Computed values

* B20 CoSi (P213): r2SCAN+D4 cell volume per atom 10.4 Å³/atom
* orthorhombic GdScO3: rev-vdW-DF2 cell volume per atom 12.5 Å³/atom; vs measured: volume 12.47 Å³/atom (diffraction)
* NaBrO3 (P213): HSE06 hybrid DFT cell volume per atom 15.3 Å³/atom; vs measured: volume 15.09 Å³/atom (diffraction)
* K2CuGa3Se6 (#15): vdW-DF2 cell volume per atom 29.1 Å³/atom; vs measured: volume 26.18 Å³/atom (293 K, diffraction)
* marcasite-type RuSb2 (Pnnm): rVV10 cell volume per atom 22.6 Å³/atom; vs measured: volume 21.05 Å³/atom (diffraction)
* ScCu2 (#139): rVV10 cell volume per atom 15.4 Å³/atom
* farringtonite Mg3(PO4)2 (P21/c): r2SCAN+D3 cell volume per atom 12.0 Å³/atom; vs measured: volume 10.99 Å³/atom (diffraction)
* Ba2B6O9(OH)4 (#4): r2SCAN+D3 cell volume per atom 9.8 Å³/atom; vs measured: volume 9.86 Å³/atom (296 K, diffraction)
* W5Si3-type Cr5Si3: optB86b-vdW cell volume per atom 11.6 Å³/atom; vs measured: volume 12.18 Å³/atom (diffraction)
* diamond (C), single point on the r2SCAN geometry: AFQMC (remark: in a supercell of 8 atoms, carried to the infinite crystal by the RPA) cell volume per atom 5.6 Å³/atom; vs measured: volume 5.67 Å³/atom (diffraction)
* BaMn2Sb2 (#139): HSE06+D3 (remark: D3 may have made this false) cell volume per atom 26.6 Å³/atom
* Ce3Ga3Ge2O10S3 (#190): DFT (PBE) cell volume per atom 16.1 Å³/atom
* gray antimony (Sb): DFT (PBE) cell volume per atom 31.9 Å³/atom; vs measured: volume 29.99 Å³/atom (78 K, diffraction)
* Magnéli phase Ti4O7: SCAN cell volume per atom 10.5 Å³/atom; vs measured: volume 10.60 Å³/atom (diffraction)
* BiTeCl (#186): rev-vdW-DF2 cell volume per atom 33.1 Å³/atom
* Mn7SiO12 (#142): rVV10 cell volume per atom 10.7 Å³/atom; vs measured: volume 10.38 Å³/atom (diffraction)